Computed values

Crystal	Space group	System	Method	Remark	Result	experiment
NbHf2LuO8	I-4m2	-	RS-DDH	-	calculated E_gap 4.62 eV	-
AlZn7Eu2	P-4m2	-	HSE06	-	V/N 20.5 Å^3/atom	-
MnTiO3	R3c	(0001) biaxial strain, ε = -2.4%	PBEsol	-	V/N 10.2 Å^3/atom	unstrained MnTiO3 (R-3): volume 10.89 Å³/atom (diffraction)
FeRuBi2O6	P4/mmm	at 5 GPa	r²SCAN	-	density of states within about 0.2 eV of the Fermi energy 0.230 states/eV per atom; spin polarization near the Fermi level -64.62 %; maximum local spin moment 3.989 μ_B	-
Mg2Pb2S3Se	Cmm2	-	MACE-MPA-0 (machine-learned potential)	without LO-TO splitting	maximum zone-center phonon frequency (no LO-TO splitting) 269 1/cm	-
ordered CsSbTe0.5Se1.5	P1	-	SCAN	doubtful	orientationally averaged effective hole mass (harmonic average) 2.859 m_e	-
TaSn2MnO8	Cmmm	-	r²SCAN	-	V/N 11.6 Å^3/atom	-
Sn2BiKO6	R3	-	DSH	-	calculated E_gap 3.86 eV	-
Cu2MnHfS4	I-42m	-	r2SCAN+rVV10	-	orientationally averaged effective hole mass (harmonic average) 1.480 m_e; maximum local spin moment 4.334 μ_B	-
SrGeOSe2	P2_12_12_1	-	MACE-MPA-0 (machine-learned potential)	-	V/N 25.1 Å^3/atom	-
MoCrNb2	P4/mmm	-	HSE06	-	calculated E_gap 0.00 eV	-
Al2Rh4FeMg	P4/mmm	-	LDA	doubtful: it includes the strain energy of another functional's geometry	formation energy from the elements -0.72 eV/atom	-
InTa7	Cmmm	at 3 GPa	r²SCAN	-	V/N 18.2 Å^3/atom	-
ordered AlGaS2.5Se0.5	C2	-	r²SCAN	-	electron band mass 0.46 m_e	-
BiKSSe	Cm	-	HSE06	-	calculated E_gap 1.93 eV	-
C6Al2Cl10N2Se4	P-1	-	PET-MAD-S 1.6+D3(BJ) (machine-learned potential)	-	formation energy from the elements -0.60 eV/atom	-
SrP3	C2/m	-	PET-OMat-S (machine-learned potential)	-	V/N 22.3 Å^3/atom	-
Mo3Nb3SiGe	R3	-	PBEsol	-	elastic constant C33 369.6 GPa; elastic constant C44 131.0 GPa; Poisson's ratio (Voigt–Reuss–Hill average) 0.275; longitudinal wave velocity of the polycrystalline aggregate 6.580 km/s; polycrystalline transverse sound velocity 3.664 km/s; θ_D^el 488.1 K	-
rhodochrosite (MnCO3)	-	-	LDA+U	-	net spin moment 0.00 μB per atom	-
ordered Hf0.75Zr0.25Cu	P4/mmm	-	PBEsol	-	V/N 16.4 Å^3/atom	-
ordered PtSSe0.5Te0.5	P2_1/m	at 2 GPa	LDA	-	density of states within about 0.4 eV of the Fermi energy 0.287 states/eV per atom	-
AlBNP	C2/m	at 5 GPa	LDA	-	V/N 11.9 Å^3/atom	-
SnHfSSe3	-	isolated sheet	r²SCAN	-	ionization energy 6.27 eV	-
BiAg2SbO4	C2	-	HSE06	-	electron band mass 0.65 m_e	-